Nb₅C₂N₃ (R3̄m, No. 166) by PBE → cell volume per atom 11 Å³/atom
Al₂GaInP₄ (P3m1, No. 156), +3% biaxial strain in the (0001) plane by PW91 → cell volume per atom 23 Å³/atom
ordered Sn₀.₅Si₀.₅O₂ (Cmmm, No. 65), on the lattice of SnGeO4 by HSEsol → calculated minimum direct energy gap 2.905 eV
MoWS₂Se₂ (P6̄m2, No. 187), -3% biaxial strain in the (0001) plane by PET-OMAD-S+D3(BJ) (machine-learned potential) (remark: without LO-TO splitting) → maximum zone-center phonon frequency (no LO-TO splitting) 473 cm^-1
ZrHfBiLiO₆ (F4̄3m, No. 216), at 9 GPa by PET-OMat-S (machine-learned potential) → cell volume per atom 13 Å³/atom
ordered ZnSe₀.₅Te₀.₅ (P3m1, No. 156) by HSE06 → calculated minimum direct energy gap 1.283 eV; vs expt.: ZnSe0.5Te0.5 (alloy, F-43m): band gap = 2.3 eV
Cs2PtCl6 (Fm-3m), +1.5% uniaxial strain along [001], other dimensions held by HSEsol → calculated minimum direct energy gap 3.430 eV; vs expt.: unstrained Cs2PtCl6 (Fm-3m): optical gap = 2.16 eV (powder)
RbKPtI6 (F-43m) by MACE-MPA-0 (machine-learned potential) → Voigt–Reuss–Hill shear modulus 4.37 GPa, isotropic Young's modulus in the Voigt–Reuss–Hill (VRH) scheme 11.34 GPa, elastic modulus C11 14.03 GPa, elastic modulus C12 7.02 GPa, elastic modulus C44 5.06 GPa, VRH Poisson's ratio 0.298